{"compound": "W2SeS2Te", "space_group": "Cm", "system": "+1% uniaxial strain along [001]", "method": "HSE12s", "theoretical electronic band gap [eV]": 0.7}
{"compound": "ScHfNO2", "space_group": "No. 24", "method": "r²SCANh", "theoretical electronic band gap [eV]": 3.4}
{"compound": "CuS", "space_group": "Fm-3m", "method": "DFT (PBEsol)", "V/N [A^3/atom]": 14, "experiment": "CuS (P63/mmc): volume = 17.01 Å³/atom (diffraction)"}
{"compound": "CsHgBiBr3Cl3", "space_group": "No. 1", "method": "r2SCAN meta-GGA", "remark": "doubtful: two programs disagree under PBEsol", "mean nearest-neighbour distance [Å]": 2.731}
{"compound": "LaAu2AgZn2", "space_group": "P-3m1", "method": "DFT (PBEsol)", "C33 [GPa]": 112.0, "C44 [GPa]": 20.44, "polarization-averaged intraband plasma energy [eV]": 5.222, "ωp (basal plane) [eV]": 5.581, "c-axis unscreened plasma energy [eV]": 4.419, "bulk resistivity × MFP, directional mean [10⁻¹⁶ Ω m²]": 12.03}
{"compound": "B3N2As", "space_group": "No. 21", "method": "PET-MAD-S 1.6 (machine-learned potential)", "Debye temperature from elastic constants [K]": 1085}
{"compound": "H3OCl", "space_group": "No. 160", "method": "HSE06+D3", "remark": "without LO-TO splitting", "highest Γ-point phonon frequency [cm-1]": 3047}
{"compound": "Mn2CoAl", "space_group": "No. 216", "system": "ε_[001] = +1%, uniaxial", "method": "MACE-MPA-0 (machine-learned potential)", "V/N [A^3/atom]": 12}
{"compound": "Ta2ZrCN2", "space_group": "No. 156", "method": "OFR2", "density of states N(E) averaged over approximately EF ± 0.2 eV [states/eV per atom]": 0.397}
{"compound": "MgZr2Si", "space_group": "No. 123", "method": "HSE06 hybrid DFT", "B0 [GPa]": 102}
{"compound": "wurtzite carborundum", "system": "applied [11-20]–[1-100] shear of +1.2%", "method": "DSH", "theoretical electronic band gap [eV]": 3.4, "experiment": "unstrained SiC (2H, P63mc): band gap = 3.33 eV"}
{"compound": "Mg3Te2S", "space_group": "Cc", "system": "at 0.5 GPa", "method": "DFT (PBEsol)", "softest optical mode frequency at q = 0 (negative if unstable) [cm-1]": 40.19, "⟨ε∞⟩": 5.309, "n∞ (orientational average)": 2.304}
{"compound": "HfMoSi2C4", "space_group": "P3m1", "system": "+2% biaxial strain in the (0001) plane, other dimensions held", "method": "r2SCAN meta-GGA", "softest optical mode frequency at q = 0 (negative if unstable) [cm-1]": 52.84}
{"compound": "copper", "space_group": "No. 166", "method": "r2SCAN meta-GGA", "V/N [A^3/atom]": 11, "experiment": "Cu (Fm-3m): volume = 11.81 Å³/atom (diffraction)"}
{"compound": "KBa2BiO", "space_group": "P4/mmm", "method": "HSE06 hybrid DFT", "E_f [eV atom⁻¹]": -1.6}
{"compound": "VTa2N3", "space_group": "No. 155", "system": "in the unit cell of VW2N3", "method": "MS-PBEl", "density of states N(E) averaged over approximately EF ± 0.2 eV [states/eV per atom]": 0.044}
{"compound": "Ba2ReH7", "space_group": "No. 8", "system": "biaxial ε∥ = -1.6%, (001) plane", "method": "HISS+SOC", "theoretical electronic band gap [eV]": 2.6}
{"compound": "Ba2MgInZn2Ga4", "space_group": "No. 21", "system": "biaxial ε∥ = -1%, (001) plane", "method": "CHGNet 0.3.0 (machine-learned potential)", "strain energy per atom [meV atom⁻¹]": 0.475, "mean in-plane normal stress in the tension-positive convention [GPa]": -0.299}
{"compound": "HfTi2Ga", "space_group": "Pmmm", "method": "HSE06 hybrid DFT", "polycrystalline shear wave velocity [km s⁻¹]": 2.358, "Debye temperature from elastic constants [K]": 302.2}
{"compound": "Cs2SnCl4I2", "space_group": "No. 139", "method": "DFT (PBEsol)", "V/N [A^3/atom]": 35}
{"compound": "Ga5As4Sb", "space_group": "No. 119", "method": "r2SCAN meta-GGA", "E_f [eV atom⁻¹]": -0.4}
{"compound": "Y2In2AlN5", "space_group": "No. 166", "system": "applied [0001]–[11-20] shear of +3%", "method": "r2SCAN meta-GGA", "mean nearest-neighbour distance [Å]": 2.271, "shortest Al nearest-neighbour distance [Å]": 2.173, "maximum first-shell Al–neighbour separation r_max [Å]": 2.249}
{"compound": "zinc carbodiimide", "space_group": "No. 122", "system": "P = 4 GPa", "method": "r²SCANh", "theoretical minimum direct energy gap [eV]": 5.123}
{"compound": "TiMoPd", "space_group": "P4/nmm", "method": "RPA@r²SCAN", "E_f [eV atom⁻¹]": -0.4}
{"compound": "MgTi2O4", "space_group": "Fd-3m", "system": "+3% biaxial strain in the (110) plane, other dimensions held", "method": "PET-OMat-S (machine-learned potential)", "softest optical mode frequency at q = 0 (negative if unstable) [cm-1]": 144.8}
{"compound": "Zn2Hg2SeTe3", "space_group": "No. 156", "system": "ε_biax = -2.4% in the (10-10) plane, all other strains zero", "method": "r2SCAN meta-GGA", "softest optical mode frequency at q = 0 (negative if unstable) [cm-1]": 13.46}
{"compound": "Cd3Hg3S2Se4", "space_group": "No. 164", "method": "DFT (PBEsol)", "mass density [g cm⁻³]": 8.431, "mean nearest-neighbour distance [Å]": 2.778, "unit cell dimension a [Å]": 3.929, "c lattice constant [Å]": 19.43, "Hg-site bond length averaged over the 6 nearest neighbours [Å]": 2.823}
{"compound": "AgZnAlSe3", "space_group": "No. 8", "method": "r2SCAN meta-GGA", "E_f [eV atom⁻¹]": -0.8}
{"compound": "AgMnO2", "space_group": "No. 13", "method": "DFT (PBEsol)", "density of states N(E) averaged over approximately EF ± 0.4 eV [states/eV per atom]": 0.402, "ω_max(Γ) of the simulation cell [cm-1]": 665.5, "largest on-site spin moment [μB]": 2.377}
{"compound": "Mo3WN4", "space_group": "P-6m2", "system": "-1.6% uniaxial strain along [11-20]", "method": "PET-OMat-S (machine-learned potential)", "remark": "without LO-TO splitting", "highest Γ-point phonon frequency [cm-1]": 616}
{"compound": "Ge3Si5", "space_group": "R3m", "system": "+1.6% uniaxial strain along [0001], other dimensions held", "method": "PET-OMAD-S (machine-learned potential)", "softest optical mode frequency at q = 0 (negative if unstable) [cm-1]": 56.16}
{"compound": "HfVSe4", "space_group": "No. 10", "method": "vdW-DF2", "B0 [GPa]": 29}